| Compound | Space group | System | Method | Remark | Calculated smallest direct gap [eV] | experimental value |
|---|---|---|---|---|---|---|
| trigonal aluminum gallium nitride AlGaN₂ | No. 156 | -1% biaxial strain in the (11-20) plane | LDA | - | 3.016 | - |
| half-Heusler FeTaSb | - | -1.5% uniaxial strain along [110] | GW (G₀W₀@PBE) | - | 0.984 | - |
| α-quartz SiO2 | P3221 | +2% uniaxial strain along [0001], other dimensions held | AM05 | - | 5.986 | unstrained SiO2 (P42/mnm): optical gap 8.75 eV (single crystal, 290 K, optical absorption threshold) |
| Sb₂SeS₂ | - | two-dimensional crystal | HSE06 | - | 2.674 | - |
| orthorhombic scandium aluminum nitride Sc₃AlN₄ | No. 47 | +1.5% biaxial strain in the (100) plane | GW (G₀W₀@PBEsol) | - | 1.315 | - |
| rock-salt calcium telluride | No. 225 | - | HSE06 | - | 3.625 | - |
| orthorhombic AlInPSb | No. 25 | - | GW (G₀W₀@PBE) | - | 0.730 | - |
| trigonal cadmium germanium nitride (CdGeN₂) | No. 156 | +3% biaxial strain in the (10-10) plane | rSCAN | doubtful: the gap is so narrow that the bands may be crossed or inverted | 0.043 | - |
| MgHgSe2 | R3m | - | PBE0@PBE | - | 1.705 | - |
| rhombohedral potassium niobium vanadium selenide K₆NbVSe₈ | No. 146 | - | r2SCAN | - | 1.580 | - |
| monoclinic SnSiO₄ | No. 4 | - | PBE | - | 2.364 | - |
| cubic LaAlO3 | Pm-3m | - | HSE06 | - | 5.026 | LaAlO3 (perovskite, R-3c): band gap 5.6 eV |
| thortveitite-type indium germanate | - | - | PBE | - | 2.101 | band gap 4.43 eV |
| tetragonal lanthanum bismuth gallium oxide LaBiGa₂O₆ | No. 123 | - | PBE0@PBE | - | 4.898 | - |
| wurtzite AlN | P63mc | - | HSE06@PBE | - | 5.539 | band gap 6.0 eV (wurtzite, 300 K) |
| rhombohedral lanthanum scandium oxide La₅ScO₉ | No. 146 | - | HSE06 | - | 5.453 | - |
| tetragonal SrCs₂GeI₆ | No. 123 | at 1.5 GPa | PBE+D3 | - | 1.058 | - |
| tetragonal indium aluminum antimonide InAl₂Sb₃ | No. 119 | - | GLLB-SC | - | 1.737 | - |
| CuSbSe2 | Pnma | on the lattice of CuSbS2 | r2SCAN | - | 1.329 | - |
| trigonal TiSi₃O₈ | No. 156 | - | PBE | - | 4.281 | - |
| trigonal Hg₂STe | No. 156 | -2% biaxial strain in the (0001) plane | r2SCANh | doubtful: the k-mesh, or the interpolation on it, may be too coarse | 0.253 | - |
| rutile tin dioxide | No. 136 | - | GW (G₀W₀@PBE) | - | 2.277 | band gap 3.6 eV (n-type) |
| hexagonal B₄N₃P | No. 187 | - | HSE06@PBE | - | 0.382 | - |
| trigonal Bi₅SbSe₂Te₇ | No. 156 | +1% biaxial strain in the (0001) plane, other dimensions held | HSE06@PBE | - | 0.338 | - |
| trigonal PtSnS₃Se | No. 156 | - | HSE06 | - | 2.029 | - |
| LiBiO3 | R-3c | at 2 GPa | PBE | - | 0.730 | LiBiO3 (Pccn) at ambient pressure: optical gap 1.7 eV (diffuse reflectance) |
| tetragonal aluminum tantalate (AlTaO₄) | No. 119 | - | PBEsol | - | 2.493 | - |
| PtPdSe2S2 | P21/c | +1.6% biaxial strain in the (001) plane, other dimensions held | PBE | doubtful: it relaxed to a cell whose proportions differ from the given one's by over 8% | 1.026 | - |
| tetragonal aluminum indium gallium arsenide AlIn₂GaAs₄ | No. 111 | +1.6% uniaxial strain along [001], other dimensions held | HSE06@PBE | - | 0.835 | - |
| cubic boron nitride | - | - | PBEsol+D3(BJ) | - | 8.850 | BN (hexagonal (layered), P63/mmc): smallest direct gap 6.42 eV (film, 300 K, photocurrent excitation spectroscopy) |
| rhombohedral magnesium hafnate (MgHfO₃) | No. 160 | on the lattice of MgTiO3 | PBE | - | 2.370 | - |
| zinc-blende InP | F-43m | -3% biaxial strain in the (001) plane | HSE06@PBE | - | 1.177 | unstrained InP (F-43m): band gap 1.35 eV (300 K) |